Simulation summary

According to DFT-r2SCAN, Fe2SiTi (space group P4/mmm) has a perceptual lightness L* of 78, an a* of 1, a colour coordinate b* of -5 and a metric chroma C*ab of 5.
According to r2SCAN+rVV10, Cl8Ge3Sr (space group Cm) has a hole eff. mass (b direction) of 0.22 m0 and a c-axis hole mass mh,c of 2.7 m0.
According to DFT-r2SCAN, Ir2PtRh9 (space group P4/mmm) has an enthalpy of formation of -0.02 eV per atom.
According to DFT-r2SCAN, TaFeRuIr (space group Pmmm) has a perceptual lightness L* of 79, an a* of -1, a colour coordinate b* of -3 and a metric chroma C*ab of 3.
At the r2SCAN+U+rVV10 level, Br4Cl2K2V (space group C2/m) shows a volume of 27.9 A^3/atom.
At the DFT-r2SCAN level, GeRu2Ti (space group P4/mmm) (remark: metallic, and in good metals electrons carry most of the heat) shows a K/μ of 2.02, a longitudinal sound velocity of 6.46 km s⁻¹, a vt of 3.53 km s⁻¹, an average sound speed v_avg of 3.94 km s⁻¹, a TD of 489 K and a minimum phonon thermal conductivity of 1.3 W/mK. In experiments on GeRu2Ti (Fm-3m), the Debye temperature is 487 K (polycrystal, calorimetric, low-temperature heat capacity).
At the DFT-r2SCAN level, IrPdSn2Sr (space group P4/nmm) shows a magnitude of CQ(Pd) of 127 MHz and a highest-frequency Pd NQR line of 38.0 MHz.
At the DFT-r2SCAN level, BaCu2Mg5 (space group Immm) shows a NN Mg–Cu separation of 2.62 Å and a NN Ba–Cu separation of 3.49 Å.